ZnSnSSe in Amm2, orthorhombic, at 6 gigapascals | vdW-DF | cell volume per atom: 22.3 Å^3/atom
RbYTiO4 in I4mm, on the lattice of RbLaTiO4 | PBEsol | frequency of the lowest Γ-point optical mode (negative values denote imaginary frequencies): -161.1 cm⁻¹ | ε_∞ (isotropic average): 4.083
TiVO4 in Pmc21, orthorhombic, ε_biax = +2% in the (001) plane | PBEsol | net magnetization: 0.17 μB per atom
tetragonal BaTiO3 in P4mm, -0.8% uniaxial strain along [001] | PBE | cell parameter a: 4.003 angstrom | length of lattice vector c: 4.194 angstrom | density ρ: 5.762 g/cm^3 | mean NN distance: 2.096 angstrom | minimum first-shell coordination distance d_min of Ba: 2.819 angstrom | distance from barium to the furthest atom in its first coordination sphere: 2.981 angstrom [measured: unstrained BaTiO3 (perovskite, P4mm): density 6.02 g/cm³; unstrained BaTiO3 (tetragonal perovskite type, P4mm): a = 3.989, c = 4.029 Å]
TaNbP2 in Imm2, orthorhombic, biaxially strained by +1% in the (010) plane, cell otherwise fixed | LDA | theoretical band gap: 0.00 eV
Sn3Se5S, nanosheet, -1% in-plane biaxial strain | LDA | E_vac − E_VBM: 6.29 eV
ScAlN2 in P3m1, trigonal, at 20 gigapascals | GW (G0W0@PBEsol) | theoretical direct band gap: 3.430 eV
CoPt3Si4 in Pm | PET-OMat-S (machine-learned potential) | formation energy from the elements: -0.64 eV/atom
Ni4GeSi3 in Pm, monoclinic | PBE | formation energy from the elements: -0.44 eV/atom
CdMnSeTe in Cm, monoclinic, ε_biax = -1.5% in the (001) plane | PBEsol | cell parameter a: 18.55 angstrom | b: 4.311 angstrom | length of lattice vector c: 8.811 angstrom | density ρ: 5.413 g/cm^3 | mean NN distance: 2.589 angstrom | minimum first-shell coordination distance d_min of Te: 2.664 angstrom
MgNb2O6 in P42/mnm, tetragonal | PBEsol | static dielectric constant: 56.9 [measured: MgNb2O6 (Pbcn): static permittivity 21.7 (powder, microwave dielectric measurement)]
PdO2 in P42/mnm, tetragonal | PBEsol | N(E) within ~0.2 eV of E_F: 0.870 states/eV per atom
Ag5FI4 in I4/mmm, tetragonal | PBEsol | density ρ: 6.791 g/cm^3 | mean NN distance: 2.652 angstrom | cell parameter a: 9.590 angstrom | length of lattice vector c: 5.668 angstrom | mean I-site bond distance (CN = 5): 2.923 angstrom
Ta3WS8 in Imm2, orthorhombic | LDA | theoretical band gap: 0.00 eV
MgCdCl4, sheet, +2% uniaxial strain in its plane, at right angles to a shortest lattice vector, other dimensions held | PET-MAD-S 1.6+D3(BJ) (machine-learned potential) | strain-induced change in total energy: 1.747 meV atom⁻¹ | in-plane uniaxial stress (+ tensile, − compressive): 0.682 N/m
MnVO3 in R-3, rhombohedral, using the MnNiO3 cell parameters | HSE06 | maximum atom-resolved spin moment: 3.844 μ_B
HfGe2SiO8 in Pm, monoclinic, ε_biax = +0.8% in the (001) plane | r2SCAN+rVV10 (remark: doubtful: it includes the strain energy of another functional's geometry) | strain-induced change in total energy: 2.989 meV atom⁻¹
Ge3Si3N8 in Imm2, orthorhombic, ε_biax = +2% in the (001) plane | r²SCAN | strain-induced change in total energy: 11.03 meV atom⁻¹ | average in-plane stress (tensile positive): 9.636 GPa
D022-TiGa3 in I4/mmm | r²SCAN | N(E) within ~0.2 eV of E_F: 0.330 states/eV per atom | Fermi-surface average of v_F: 6.049 10⁵ m/s
Sn4S3Se5 in Cm, monoclinic | PET-OMAD-S+D3(BJ) (machine-learned potential) | formation energy from the elements: -0.44 eV/atom
GeSc2Se2Te2 in I-4m2, -0.8% biaxial strain in the (001) plane | r²SCAN | strain-induced change in total energy: 1.796 meV atom⁻¹ | average in-plane stress (tensile positive): -1.297 GPa
MnBi2Te4 in R-3m, +3% uniaxial strain along [11-20] | LDA (remark: not the ground state) | maximum atom-resolved spin moment: 4.604 μ_B [measured: unstrained MnBi2Te4 (R-3m): ordered moment 4.04 μB (for Mn, 10 K, neutron powder diffraction)]
HfZrO4 in Pmmn, orthorhombic, at 3 gigapascals | PET-OMAD-S+D3(BJ) (machine-learned potential) | cell volume per atom: 10.6 Å^3/atom
Sc4InN5 in I4/mmm, tetragonal, ε_biax = -0.75% in the (001) plane | PBE (remark: doubtful: the gap is so narrow that the bands may be inverted) | directionally averaged hole effective mass (harmonic mean): 0.370 m_0
SiC in P63/mmc | rev-vdW-DF2 (remark: without LO-TO splitting) | top zone-centre optical mode: 996 cm⁻¹ [measured: SiC (3C (zinc blende), F-43m): highest zone-centre phonon 797.5 cm⁻¹ (292 K, FTIR reflectance)]
Cs2KInI6 in Fm-3m, cubic, ε_biax = -2.4% in the (001) plane | MACE-MPA-0 (machine-learned potential) | strain-induced change in total energy: 4.799 meV atom⁻¹ | average in-plane stress (tensile positive): -0.676 GPa
rock-salt MgSe in Fm-3m | PET-MAD-S 1.6 (machine-learned potential) | formation energy from the elements: -1.47 eV/atom [measured: formation enthalpy -1.41 eV/atom (NaCl type (B1), 298 K)]
CdAl2SnO6 in P-3m1, trigonal, using the ZnAl2SnO6 cell parameters | PBE+D3(BJ) | mean NN distance: 1.905 angstrom | mean Cd-site bond distance (CN = 6): 2.261 angstrom
TaGe2Sb in P3m1, trigonal | r2SCAN+rVV10 (remark: doubtful: it includes the strain energy of another functional's geometry) | formation energy from the elements: 0.37 eV/atom
KLiMnS2 in I-4m2, tetragonal | PBEsol (remark: not the ground state) | VRH shear modulus G: 14.62 GPa | isotropic Young's modulus in the Voigt–Reuss–Hill (VRH) scheme: 37.75 GPa | elastic constant C11: 71.54 GPa | elastic constant C12: 13.17 GPa | elastic constant C13: 14.60 GPa | elastic constant C33: 47.50 GPa
LiGaO2 in P41212, on the lattice of LiInO2 | PBEsol | mean NN distance: 1.953 angstrom | mean Ga-site bond distance (CN = 4): 1.900 angstrom
W2MoSi6 in C222, orthorhombic, ε_biax = +1% in the (001) plane | PBEsol | cell parameter a: 4.619 angstrom | b: 8.009 angstrom | length of lattice vector c: 6.549 angstrom | density ρ: 8.665 g/cm^3 | mean NN distance: 2.550 angstrom | minimum first-shell coordination distance d_min of W: 2.566 angstrom